Computed values

Compound	Symmetry	System	Method	Remark	Calculated band gap [eV]	observed
Mg2Mo3O8	C2/m	-	r2SCAN+D3(BJ)-ATM	-	0.0	-
In3GeN	Pm-3m	at a pressure of 12 GPa	GGA-PBEsol	-	0.0	-
ordered Hg0.25Zn0.75S	P-43m	P-42m ordering	HSE	-	2.4	-
hafnium disulfide	Pnma	-	HSE	-	1.2	HfS2 (1T, CdI2-type, P-3m1): band gap 1.99 eV (300 K, optical absorption)
Ca4Au3Sb	I4/mmm	-	HSE12s	-	0.0	-
Ta2Co2Ag	P4/mbm	-	r2SCAN+rVV10	-	0.0	-
W2TiMoTe8	P3m1	-	LDA	-	0.0	-
potassium astatide	P63/mmc	-	HSE	-	3.9	-
Ni4Cu5Sn3	P3m1	(11-20) plane strained biaxially by +1%, remaining dimensions unchanged	HSE	-	0.0	-
MnV2S2Se2	C2/m	UUD spin structure	r²SCAN	-	0.0	-
hafnium indium carbide MAX phase	-	-	HSE	-	0.0	band gap 0 eV (211 MAX phase, a metal, no gap)
Mg2PbCl6	P-31m	-	GGA-PBEsol	-	4.1	-
inverse perovskite Ba3GeO	Pnma	-	evGW0@PBEsol	-	0.4	optical gap 0.58 eV (at an unstated temperature, by diffuse reflectance, on a polycrystal)
As2S3	P-1	+0.5% uniaxial strain along [010]	r2SCAN+D3(BJ)	-	2.1	unstrained As2S3 (amorphous): optical gap 2.28 eV (300 K, photon energy where absorption coefficient is 100 cm-1, optical absorption)
C4H8N10O8	P-1	+3% (001) biaxial strain	rVV10	-	2.5	-
vanadium diselenide	P-3m1	alternating spin-up and spin-down (0001) planes	HSE06+D3(BJ)	-	0.0	-
4Hc-tantalum diselenide	-	+1% (0001) biaxial strain	LDA	-	0.0	unstrained TaSe2 (phase not stated): band gap 0 eV (a metal, no gap)
L10 NiPt	P4/mmm	+3% shear strain between [001] and [100]	HSE	-	0.0	unstrained Pt0.5Ni0.5 (alloy, disordered fcc, Fm-3m): band gap 0 eV (a metal, no gap)
cobalt monoboride	I41/amd	+1% (001) biaxial strain	GGA-PBEsol	-	0.0	unstrained CoB (Pnma): band gap 0 eV (a metal, no gap)
CaCrO2	P4/mmm	-	GGA-PBEsol	not the ground state	0.0	-
CaTiP2O8	C2/m	+3.6% (100) biaxial strain	HSE	-	4.0	-
zinc aluminate	P-42m	-	GW (G0W0@r2SCAN)	-	5.9	-
C2N2Se	Pbca	-	HSE06+D3(BJ)	-	4.6	-
cubic boron nitride	-	(111) plane strained biaxially by +2%, remaining dimensions unchanged	GGA-PBEsol	-	4.2	unstrained BN (zincblende, F-43m): band gap 6.4 eV (300 K)
YPd2Sn2	I4/mmm	-	GGA-PBEsol	-	0.0	-
C14H18Br2At2N2	P-1	-	PBE0+SOC	-	3.7	-
SrPb4O5	C2/m	-	HSE	-	1.2	-
alpha-PbO	P4/nmm	+2% uniaxial strain along [100]	LDA	-	1.0	unstrained PbO (tetragonal alpha-PbO, P4/nmm): band gap 1.9 eV (optical measurement)
AgAu2PSe4	I-42m	-	SCAN0	-	1.2	-
CoNi4	I4/mmm	on the lattice of RhNi4	TASK	-	0.0	-
Hf4FeZn3	P4/mmm	treated as non-magnetic	HSE12s	-	0.0	-
Mo2ZnO4	Fd-3m	-	GGA-PBEsol	-	0.0	-